DFT results

Task: estimate the PET-OMAD-S (machine-learned potential) result for Pt2Ge (space group P6_3/mmc) (under an applied pressure of 15 GPa).
Answer: volume 14 Å³/atom

Q: What does PBE give for MgPtO2 (space group R-3m) (+1% axial strain in the [11-20] direction)?
A: The volume is 12 Å³/atom.

Task: estimate the PET-MAD-S 1.6 (machine-learned potential) result for ordered Ge0.125Si0.875 (space group P-43m).
Answer: volume 20 Å³/atom

Q: What does LDA give for ZrVC2 (space group R-3m) (-2.4% axial strain in the [11-20] direction)?
A: The volume is 10 Å³/atom.

Q: What does PBEsol give for WMoMnB2 (space group Cmmm)?
A: The volume is 10 Å³/atom.

Task: estimate the MACE-MPA-0 (machine-learned potential) result for CSi2O6 (space group C2).
Answer: volume 11 Å³/atom

Q: What does PET-OMAD-S (machine-learned potential) give for beta-AuCd (biaxially strained by +0.5% in the (110) plane)?
A: The volume is 18 Å³/atom.
When unstrained AuCd (Pm-3m) is measured, the volume is 18.30 Å³/atom (diffraction).

Q: What does PET-MAD-S 1.6 (machine-learned potential) give for ordered Zr0.5Ti0.5N (space group C2/m)?
A: The volume is 11 Å³/atom.

Task: estimate the PBEsol result for CsCoCl3 (space group P6_3/mmc) (under an applied pressure of 1 GPa).
Answer: volume 24 Å³/atom
Experimentally, CsCoCl3 (P63/mmc) at ambient pressure has a volume of 27.09 Å³/atom (diffraction).

Q: What does PBE+D3(BJ) give for ordered In0.5Ga0.5Se (space group P3m1) (biaxially strained by +1.5% in the (0001) plane)?
A: The volume is 27 Å³/atom.

Q: What does RPBE give for KCu2Se2 (space group I4/mmm) (under an applied pressure of 1.5 GPa)?
A: The volume is 22 Å³/atom.
Experiment gives KCu2Se2 (Fmmm) at ambient pressure a volume of 21.91 Å³/atom (diffraction).

Task: estimate the PET-OMat-S (machine-learned potential) result for AuCu2Sn (space group Amm2).
Answer: volume 16 Å³/atom

Task: estimate the r2SCAN result for cubic perovskite CaSnO3 (space group Pm-3m).
Answer: volume 13 Å³/atom
Measurements on CaSnO3 (Pm-3m) find a volume of 10.97 Å³/atom (diffraction).

Q: What does LDA give for Cu2NbN2Br (space group P-6m2)?
A: The volume is 13 Å³/atom.

Q: What does r2SCAN give for Sn2CGe (space group P-4m2)?
A: The volume is 22 Å³/atom.

Task: estimate the PBEsol result for trigonal Se (space group P3_121) (remark: doubtful: it relaxed to a cell whose proportions differ from the given one's by over 8%).
Answer: volume 24 Å³/atom
Measurements on it find a volume of 27.10 Å³/atom (diffraction).